In experiments on LiBr (Fm-3m), a = 5.5 Å (rock-salt, powder X-ray diffraction). Calculations on B1 LiBr with PBE yield a lattice constant a of 5.513 Å.
With PBEsol, we obtain for TiTaAl6 in C2/m a lattice constant a of 9.374 Å, a length of lattice vector b of 3.820 Å, a c-axis length of 7.646 Å, a mass per unit volume of 5.191 g/cc, an average distance from each atom to its closest neighbor of 2.697 Å and a lattice parameter β (conventional cell) of 114.1 deg.
Calculations on palladium at the lithium position in cubic LiAg3I4 in P-43m (1 out of 4) with PBEsol yield a lattice constant a of 6.403 Å, a mean distance between the dopant and its 4 nearest neighbours of 2.679 Å and a volumetric strain based on volume per atom of -0.783 %.
With PBE, we obtain for tin at the aluminum position in trigonal In2AlAs3 in P3m1 (1 out of 4) a lattice constant a of 4.319 Å, a c-axis length of 10.50 Å, a mean distance between the dopant and its 4 nearest neighbours of 2.744 Å and a volumetric strain based on volume per atom of 2.961 %.
Calculations on selenium at the chlorine position in monoclinic Na2HCl in C2/m (in-plane biaxial strain of +0.5%, (10-10) orientation (pseudocubic {211}), 1-in-9 substitution) with PBE yield a lattice constant a of 6.607 Å, a length of lattice vector b of 3.794 Å, a c-axis length of 6.564 Å, a mean distance between the dopant and its 6 nearest neighbours of 2.900 Å and a volumetric strain based on volume per atom of 1.491 %.
With PBE, we obtain for C substituting for N (site 1 of 6) in GaAl5N6 in Cm (16.7% C) a lattice constant a of 11.67 Å, a length of lattice vector b of 3.111 Å, a c-axis length of 7.597 Å, a mean distance between the dopant and its 4 nearest neighbours of 1.992 Å and a volumetric strain based on volume per atom of 2.961 %.
In the lab, AlAs (zincblende, F-43m) shows a density of 3.76 g/cm³ (calculated from lattice parameter). With PBE, we obtain for monoclinic AlAs in C2/m a lattice constant a of 7.041 Å, a length of lattice vector b of 4.068 Å, a c-axis length of 7.226 Å, a mass per unit volume of 3.457 g/cc, an average distance from each atom to its closest neighbor of 2.499 Å and an average distance from As to its 4 nearest neighbors of 2.500 Å.
Measurements on HfO2 (Pbca) find a = 5.06, b = 10.017, c = 5.228 Å (diffraction, on the paper's own axes). Measurements on HfO2 (tetragonal, P42/nmc) find a density of 10 g/cm³. With PBE, we obtain for HfO2 in Pbca a lattice constant a of 5.192 Å, a length of lattice vector b of 5.338 Å, a c-axis length of 10.23 Å, a mass per unit volume of 9.862 g/cc, an average distance from each atom to its closest neighbor of 2.110 Å and a minimum nearest-neighbour distance of 2.068 Å.
With r²SCAN, we obtain for barium at the cesium position in cubic Cs2SeBr6 in Fm-3m (1 out of 8) a lattice constant a of 10.75 Å, a mean distance between the dopant and its 12 nearest neighbours of 3.655 Å and a volumetric strain based on volume per atom of -3.572 %.
Calculations on gallium at the germanium position in trigonal Ge2As2Te5 in P-3m1 (1 out of 8) with rev-vdW-DF2 yield a lattice constant a of 4.133 Å, a c-axis length of 16.65 Å, a mean distance between the dopant and its 6 nearest neighbours of 2.970 Å and a volumetric strain based on volume per atom of -0.927 %.
Calculations on Ba substituting for Sr in SrAg2AlSb in I4mm (1 in 5) with LDA yield a lattice constant a of 4.471 Å, a c-axis length of 11.29 Å, a mean distance between the dopant and its 16 nearest neighbours of 3.531 Å and a volumetric strain based on volume per atom of 1.218 %.
With PBEsol, we obtain for rhombohedral In4NPAs2 in R3m a lattice constant a of 4.067 Å, a c-axis length of 40.34 Å, a mass per unit volume of 5.639 g/cc, an average distance from each atom to its closest neighbor of 2.434 Å and a minimum nearest-neighbour distance of 2.163 Å.
Calculations on nitrogen at the oxygen position (2-fold site) in orthorhombic CrZrO3 in Pnma (N doping level: 4.17%) with r²SCAN (remark: not the ground state) yield a lattice constant a of 5.335 Å, a length of lattice vector b of 8.974 Å, a c-axis length of 4.878 Å, a mean distance between the dopant and its 2 nearest neighbours of 2.082 Å and a volumetric strain based on volume per atom of -2.177 %.
Calculations on rhombohedral SiGe in R-3m with PBE yield a lattice constant a of 3.971 Å, a c-axis length of 19.41 Å, a mass per unit volume of 3.785 g/cc, an average distance from each atom to its closest neighbor of 2.397 Å and a closest contact distance among atoms other than hydrogen of 2.363 Å.
Calculations on monoclinic As2Sb2Se3Te3 in Cm with PBE+D3(BJ) yield a lattice constant a of 6.971 Å, a length of lattice vector b of 4.027 Å and a c-axis length of 19.07 Å.
Calculations on nitrogen at the silicon position in cubic Li2MgSi in P-43m (1 out of 8) with PBEsol yield a lattice constant a of 6.276 Å, a mean distance between the dopant and its 14 nearest neighbours of 3.017 Å and a volumetric strain based on volume per atom of -2.002 %.
Calculations on tin at the aluminum position (site 1 of 4) in monoclinic Ti2NbAl9 in C2/m (1 out of 18) with r²SCAN yield a lattice constant a of 13.89 Å, a length of lattice vector b of 5.435 Å, a c-axis length of 5.102 Å, a mean distance between the dopant and its 12 nearest neighbours of 2.879 Å and a volumetric strain based on volume per atom of 1.896 %.
In experiments on Ti2P (P-62m), a = 6.715, c = 3.462 Å (Fe2P type). Calculations on hexagonal Ti2P in P-62m with PBE yield a lattice constant a of 6.621 Å and a c-axis length of 3.507 Å.
Calculations on rhombohedral BaSrTi2O6 in R3m with PBE yield a lattice constant a of 5.653 Å, a c-axis length of 13.93 Å, a mass per unit volume of 5.386 g/cc, an average distance from each atom to its closest neighbor of 2.056 Å and an average distance from Ti to its 6 nearest neighbors of 2.008 Å.
With PBE+D3(BJ), we obtain for Br substituting for S (site 2 of 5) in Ti3S5Se in P3m1 (1 in 20) a lattice constant a of 3.387 Å, a c-axis length of 17.00 Å, a mean distance between the dopant and its 3 nearest neighbours of 2.626 Å and a volumetric strain based on volume per atom of 1.865 %.
With PBEsol, we obtain for monoclinic SnPbSi4Ge6 in Cm a lattice constant a of 7.052 Å, a length of lattice vector b of 12.16 Å, a c-axis length of 7.053 Å, a mass per unit volume of 5.101 g/cc, an average distance from each atom to its closest neighbor of 2.435 Å and a lattice parameter β (conventional cell) of 109.9 deg.
With PBE, we obtain for cobalt at the platinum position in LT-TiPtGe (1 out of 8) a lattice constant a of 5.950 Å, a mean distance between the dopant and its 8 nearest neighbours of 2.468 Å and a volumetric strain based on volume per atom of -1.897 %.
With PBE, we obtain for trigonal Cd2ZnS3 in P3m1 a lattice constant a of 4.071 Å and a c-axis length of 20.14 Å.
Calculations on Si substituting for N in wurtzite InN in P63mc (12.5% Si) with LDA yield a lattice constant a of 3.574 Å, a c-axis length of 5.910 Å, a mean distance between the dopant and its 4 nearest neighbours of 2.429 Å and a volumetric strain based on volume per atom of 7.613 %.
With PBEsol, we obtain for Sc substituting for Nb in a sheet of NbWS4 (1 in 6) a lattice constant a of 3.244 Å, a length of lattice vector b of 5.646 Å, a geometric thickness (center to center of the outermost atoms) of 3.156 Å, a mean distance between the dopant and its 6 nearest neighbours of 2.523 Å and a relative change in area per atom of 0.798 %.
Calculations on rhombohedral RhCo in R-3m with PBEsol yield a lattice constant a of 2.603 Å, a c-axis length of 12.48 Å, a mass per unit volume of 11.01 g/cc, an average distance from each atom to its closest neighbor of 2.566 Å and a minimum nearest-neighbour distance of 2.566 Å.
With PBE, we obtain for trigonal In2AsSb in P3m1 a lattice constant a of 4.522 Å, a c-axis length of 7.441 Å, a mass per unit volume of 5.372 g/cc, an average distance from each atom to its closest neighbor of 2.732 Å and a minimum nearest-neighbour distance of 2.687 Å.
Calculations on CoPt2NiSi4 in Pm with PBE yield a lattice constant a of 5.361 Å, a length of lattice vector b of 3.474 Å, a c-axis length of 5.890 Å, a mass per unit volume of 9.387 g/cc, an average distance from each atom to its closest neighbor of 2.353 Å and an average distance from Co to its 10 nearest neighbors of 2.567 Å.
With PBE, we obtain for monoclinic GeSi5 in P2/m a lattice constant a of 6.760 Å, a length of lattice vector b of 3.904 Å and a c-axis length of 9.558 Å.
Calculations on Rb substituting for K in K2ZrO3 in Pnma (1 in 8) with r²SCAN yield a lattice constant a of 5.890 Å, a length of lattice vector b of 10.50 Å, a c-axis length of 7.023 Å, a mean distance between the dopant and its 6 nearest neighbours of 2.929 Å and a volumetric strain based on volume per atom of 1.399 %.
With PBEsol, we obtain for Ag substituting for Pt in CoPtSi2 in Pmn21 (1 in 8) a lattice constant a of 3.424 Å, a length of lattice vector b of 5.267 Å, a c-axis length of 5.868 Å, a mean distance between the dopant and its 10 nearest neighbours of 2.595 Å and a volumetric strain based on volume per atom of 0.414 %.
With PBE+D3(BJ), we obtain for iron at the molybdenum position (site 2 of 2) in monoclinic WMo2S6 in Cm (1 out of 6) a lattice constant a of 12.10 Å, a length of lattice vector b of 3.147 Å, a c-axis length of 9.408 Å, a mean distance between the dopant and its 6 nearest neighbours of 2.292 Å and a volumetric strain based on volume per atom of -0.671 %.